Computed values

| Crystal | Symmetry | System | Method | Result | measured |
|---|---|---|---|---|---|
| K₃O₄Rh | I-42m, No. 121 | - | DFT-r2SCAN | volume 19 Å³ per atom | - |
| Rb₃₄S₂₄Sr₇ | P1, No. 1 | - | HSE06, on r²SCAN's cells | HSE06 gap's slope with the logarithm of the volume -2.40 eV; slope of the HSE06 band gap with pressure 137 meV per GPa | - |
| K2Be(SO4)2 | P1 | - | DFT-HSE06 | net magnetic moment 0.0 μB per atom | - |
| Ba₃Nb₂O₉Ra | P321, No. 150 | - | DFT-r2SCAN | density 6.27 g/cm³; cohesive energy 6.16 eV/atom | - |
| B2 HgNd | - | - | DFT-r2SCAN | density 10.34 g/cm³; energy above competing phases -39 meV/atom; states at Fermi level 1.10 per eV per atom | - |
| Al₂Fe₂Rh | I4/mmm, No. 139 | - | DFT-r2SCAN | formation energy -0.6 eV per atom | - |
| rock-salt CsF | - | - | r²SCANh | volume 27 Å³ per atom | volume 27.11 Å³/atom (diffraction) |
| κ-AlCFe₃ | - | - | DFT-PBE | density 6.51 g/cm³; energy above competing phases -14 meV/atom; cohesive energy 5.37 eV/atom; states at Fermi level 0.92 per eV per atom | - |
| Ir₂LaSi | Cmcm, No. 63 | - | DFT-r2SCAN | density 12.06 g/cm³; energy above competing phases -76 meV/atom; cohesive energy 6.78 eV/atom; states at Fermi level 0.40 per eV per atom | - |
| BaO₄Re | I4₁/a, No. 88 | - | DFT-r2SCAN | calculated band gap 0.8 eV | - |
| La2H3Se | P-3m1 | - | DFT-r2SCAN | net magnetic moment 0.0 μB per atom | - |
| GaLuO₃ | P6₃/mmc, No. 194 | gap: HSE06, wavelength: 589, thickness: 500 | an independent-particle absorption spectrum (r²SCAN, shifted to HSE06's gap) | calculated height of the onset of absorption above the band gap 0.36 eV; spread of the onset of absorption between polarisations 0.04 eV; absorption coefficient at 589 nm 0.00 per μm; limiting solar efficiency of a film 500 nm thick 0.0 %; refractive index at 589 nm 1.96; birefringence at 589 nm 0.025 | - |
| Tl7Fe2F11 | C2/m | - | r²SCAN+U | density 7.99 g/cm³; energy above competing phases 11 meV/atom | - |
| LiScSe2 | R-3m | - | DFT-PBE | net magnetic moment 0.0 μB per atom | - |
| CsRbTe2 | P-62m | - | DFT-r2SCAN | formation energy -1.0 eV per atom | - |
| Cs4Fe2S5 | P-1 | - | DFT-HSE06 | calculated band gap 2.9 eV | - |
| NaO₆RbV₂ | C2/c, No. 15 | - | DFT-r2SCAN | net magnetic moment 0.0 μB per atom | - |
| MgN₃SrV | C2/c, No. 15 | - | DFT-r2SCAN | formation energy -1.2 eV per atom | - |
| Co3Pt4Cu | P4/mmm | - | DFT-r2SCAN | largest atomic moment 2.22 μB; magnetisation 0.83 T; size of the spin polarisation at Fermi level 53 %; lead of parallel spins over the best other order 18 meV per magnetic atom | - |
| Ir₂O₉Sr₃ | R-3m, No. 166 | - | r²SCAN+rVV10 | net magnetic moment 0.0 μB per atom | - |
| Br₃CuK | P2₁/c, No. 14 | - | r²SCAN+rVV10 | largest atomic moment 0.49 μB; magnetisation 0.00 T; lead of parallel spins over the best other order -11 meV per magnetic atom | - |
| B₃Co₂Ni₄ | I4/mcm, No. 140 | - | DFT-r2SCAN | formation energy -0.2 eV per atom | - |
| InORb | C2/m, No. 12 | - | vdW-DF3-opt2 | volume 25 Å³ per atom | - |
| matlockite-type FISr | - | - | HSEsol | formation energy -3.1 eV per atom | - |
| C₃Lu₂N₈ | P6/mmm, No. 191 | - | DFT-HSE06 | calculated least direct gap 4.32 eV | - |
| B₂F₈LiNa | Ima2, No. 46 | - | r²SCAN0 | volume 11 Å³ per atom | - |
| BCuK₂N₂ | I4/mmm, No. 139 | - | DFT-r2SCAN | bulk modulus 57 GPa | - |
| LiSeCN | Pnma | - | DFT-r2SCAN | formation energy -0.3 eV per atom | - |
| Co₃O₅Ti | C2, No. 5 | - | r²SCAN+U | calculated least direct gap 2.11 eV | - |
| Pt₂Se₂Ta₁₁W₃ | P4mm, No. 99 | - | r²SCAN+rVV10 | formation energy -0.3 eV per atom | - |
| CMnTh | P4₂/mmc, No. 131 | - | DFT-r2SCAN | formation energy -0.3 eV per atom | - |
| Co₇Nb₂Pt₁₁ | P4/mmm, No. 123 | - | DFT-r2SCAN | largest atomic moment 2.34 μB; magnetisation 0.00 T; size of the spin polarisation at Fermi level 0.0 %; lead of parallel spins over the best other order -14 meV per magnetic atom | - |